scheelite-type scandium vanadate by r²SCANh -> V/N 10.3 Å³/atom; vs expt.: ScVO4 (I41/amd): volume 11.72 Å³/atom (diffraction)
Zr-Cu compound ZrCu2 (space group Cmcm, No. 63) by HSE06 (remark: without LO-TO splitting) -> highest phonon wavenumber at q = 0 (without LO–TO splitting) 208 cm^-1